Calculated properties

According to DFT-LDA, AlGa2ScO6 [No. 146] has a V/N of 9.6 Å³/atom.
At the revPBE+D3(BJ) level, indium(II) telluride [No. 12] (remark: doubtful: it relaxed to a cell whose proportions differ from the given one's by over 8%) shows a V/N of 29.6 Å³/atom. Experiment gives InTe (Fm-3m) a volume of 29.22 Å³/atom (diffraction).
According to DFT-LDA, LiSbO2 [Pmma] (+2% biaxial strain in the (001) plane) (remark: doubtful: it relaxed to a cell whose proportions differ from the given one's by over 8%) has a V/N of 12.9 Å³/atom.
At the CHGNet 0.3.0+D3(BJ) (machine-learned potential) level, alpha-Bi2O3 [P21/c] (+1.5% biaxial strain in the (010) plane) (remark: doubtful: it relaxed to a cell whose proportions differ from the given one's by over 8%) shows a V/N of 16.4 Å³/atom. Experimentally, unstrained Bi2O3 (P21/c) has a volume of 16.47 Å³/atom (diffraction).
At the rev-vdW-DF2 level, AlBN2 [No. 38] (external pressure of 4 GPa) shows a V/N of 9.8 Å³/atom.
At the PET-OMat-S (machine-learned potential) level, VFeCoGe [F-43m] (-0.75% uniaxial strain along [111]) shows a V/N of 11.8 Å³/atom.
At the GGA-PBEsol level, CSi7 [No. 6] shows a V/N of 17.2 Å³/atom.
According to GGA-PBEsol, ordered HgSe0.2Te0.8 [No. 82] has a V/N of 33.4 Å³/atom.
At the r²SCAN level, CuAu-I ordered InGaAs2 [P-4m2] shows a V/N of 25.5 Å³/atom.
According to GGA-PBEsol, Sn3SSeTe [No. 156] has a V/N of 26.8 Å³/atom.
At the WC level, marcasite-type ruthenium diarsenide (+1% [010] uniaxial strain) shows a V/N of 17.1 Å³/atom. In experiments on unstrained RuAs2 (Pnnm), the volume is 16.61 Å³/atom (diffraction).
At the GGA-PBEsol level, ZnF2 [Pnma] (at 2.5 GPa) shows a V/N of 11.0 Å³/atom. Experimentally, ZnF2 (P42/mnm) at ambient pressure has a volume of 11.56 Å³/atom (293 K, diffraction).
At the GGA-PBE level, InNi6As [No. 123] (+2.4% biaxial strain parallel to (100)) shows a V/N of 12.5 Å³/atom.
At the rev-vdW-DF2 level, GeBi2Se2Te2 [Imm2] shows a V/N of 32.4 Å³/atom.
At the PET-OMAD-S (machine-learned potential) level, TaWSi4 [No. 65] shows a V/N of 13.9 Å³/atom.
At the r²SCAN level, Ti2ZrWSi8 [No. 38] shows a V/N of 14.7 Å³/atom.